DFT results

## orthorhombic HfZr₂TaO₈ [Amm2, #38]
SevenNet-l3i5 (machine-learned potential) results
remark: without LO-TO splitting
top optical phonon: 598 cm-1

## alpha-lead dioxide, +2% biaxial strain in the (100) plane, other dimensions held
PBEsol results
remark: without LO-TO splitting
top optical phonon: 564 cm-1
experiment: unstrained PbO2 (P42/mnm): highest zone-centre phonon 653 cm⁻¹ (Raman)

## Mg3SeTe2 [P-3m1]
AM05 results
remark: without LO-TO splitting
top optical phonon: 291 cm-1

## Cr2MnB2 [P4/mbm]
MACE-MPA-0 (machine-learned potential) results
remark: not the ground state; without LO-TO splitting
top optical phonon: 719 cm-1

## tetragonal ordered Ge₀.₇₅Si₀.₂₅ [P4̄m2, #115], -1% biaxial strain in the (100) plane
Tersoff (force field) results
remark: without LO-TO splitting
top optical phonon: 444 cm-1

## ScZnAlO4 [R3m], -3% biaxial strain in the (0001) plane, other dimensions held
PBEsol results
remark: without LO-TO splitting
top optical phonon: 733 cm-1

## tetragonal Na₂CdF₂Cl₂ [P4/mmm, #123]
PET-MAD-S 1.6+D3(BJ) (machine-learned potential) results
remark: without LO-TO splitting
top optical phonon: 528 cm-1

## TlGaSe2 [P-6m2]
PBE+D3(BJ) results
remark: without LO-TO splitting
top optical phonon: 282 cm-1

## rhombohedral ordered Sn₀.₃Si₀.₇ [R3m, #160], -2.4% biaxial strain in the (0001) plane
r2SCAN results
remark: without LO-TO splitting
top optical phonon: 493 cm-1

## tetragonal Ni₂Zn₂SbAs [P4mm, #99]
optB88-vdW results
remark: without LO-TO splitting
top optical phonon: 248 cm-1

## trigonal CaCd₂As₂ [P3̄m1, #164], -1% biaxial strain in the (0001) plane
PBE results
remark: without LO-TO splitting
top optical phonon: 181 cm-1

## trigonal ZnSiN₂ (zinc silicon nitride) [P3m1, #156]
PBEsol results
remark: without LO-TO splitting
top optical phonon: 1000 cm-1

## orthorhombic FeTeSe [Pmn2₁, #31], -1.5% uniaxial strain along [010]
PBEsol results
remark: without LO-TO splitting
top optical phonon: 298 cm-1

## wurtzite aluminum antimonide, -2.25% biaxial strain in the (10-10) plane
PET-MAD-S 1.6+D3(BJ) (machine-learned potential) results
remark: without LO-TO splitting
top optical phonon: 342 cm-1
experiment: unstrained AlSb (F-43m): highest zone-centre phonon 319 cm⁻¹ (infrared reststrahlen reflectivity)

## tetragonal KLaCr₂O₆ [P4/mmm, #123], at 2 GPa
PET-OMat-S (machine-learned potential) results
remark: without LO-TO splitting
top optical phonon: 527 cm-1

## rhombohedral AuScTe₂ [R3m, #160]
PBE results
remark: without LO-TO splitting
top optical phonon: 261 cm-1

## tetragonal ordered Ge₀.₈Sn₀.₂ [I4̄m2, #119]
GFN1-xTB (tight binding) results
remark: without LO-TO splitting
top optical phonon: 238 cm-1

## cubic Ag₂NiSn [Fm3̄m, #225]
PBE results
remark: without LO-TO splitting
top optical phonon: 149 cm-1

## MoTe₂ (molybdenum ditelluride), 2D form, +2.4% biaxial strain in its plane
rSCAN results
remark: without LO-TO splitting
top optical phonon: 289 cm-1

## trigonal SnSi₇C₄Ge₄ [P3m1, #156]
GFN1-xTB (tight binding) results
remark: without LO-TO splitting
top optical phonon: 693 cm-1

## Li2TaNbP2I2 [P-6m2]
SevenNet-0 (machine-learned potential) results
remark: without LO-TO splitting
top optical phonon: 428 cm-1

## Ti4InAlP2 [P-6m2]
MACE-MPA-0 (machine-learned potential) results
remark: without LO-TO splitting
top optical phonon: 384 cm-1

## trigonal ordered In₀.₅Al₀.₅N [P3m1, #156], -1.5% biaxial strain in the (0001) plane
LDA results
remark: without LO-TO splitting
top optical phonon: 738 cm-1

## orthorhombic W₂MoSi₆ [C222, #21], -1.5% uniaxial strain along [001], other dimensions held
optB88-vdW results
remark: without LO-TO splitting
top optical phonon: 421 cm-1

## tetragonal MgScSe₂I [I4̄m2, #119], at 1.5 GPa
PET-OMAD-S+D3(BJ) (machine-learned potential) results
remark: without LO-TO splitting
top optical phonon: 331 cm-1

## rhombohedral ordered K₀.₅Na₀.₅F [R3̄m, #166]
PBE+D3(BJ) results
remark: without LO-TO splitting
top optical phonon: 289 cm-1

## InGa2AlSb4 [Pm]
PET-OMAD-S (machine-learned potential) results
remark: without LO-TO splitting
top optical phonon: 305 cm-1

## orthorhombic ordered Si₀.₅Ge₀.₅ [Pmma, #51], -3% biaxial strain in the (010) plane
PBEsol results
remark: without LO-TO splitting
top optical phonon: 510 cm-1
experiment: Si0.5Ge0.5 (diamond-type random alloy, Fd-3m): highest zone-centre phonon 490 cm⁻¹ (film, 300 K, Raman scattering)

## cubic Ge₂ZrSnO₆ [Fm3̄m, #225]
MACE-MPA-0 (machine-learned potential) results
remark: without LO-TO splitting
top optical phonon: 861 cm-1

## tetragonal lead titanate [P4mm, #99], +0.75% biaxial strain in the (100) plane
WC results
remark: without LO-TO splitting
top optical phonon: 603 cm-1
experiment: unstrained PbTiO3 (tetragonal perovskite, P4mm): highest zone-centre phonon 626.8 cm⁻¹ (ceramic, 300 K, unpolarised Raman)

## hexagonal Cs₂Mg₃N₂Se [P6/mmm, #191]
MACE-MPA-0 (machine-learned potential) results
remark: without LO-TO splitting
top optical phonon: 832 cm-1

## PbSrHfSnO6 [Pmmm]
MACE-MPA-0 (machine-learned potential) results
remark: without LO-TO splitting
top optical phonon: 763 cm-1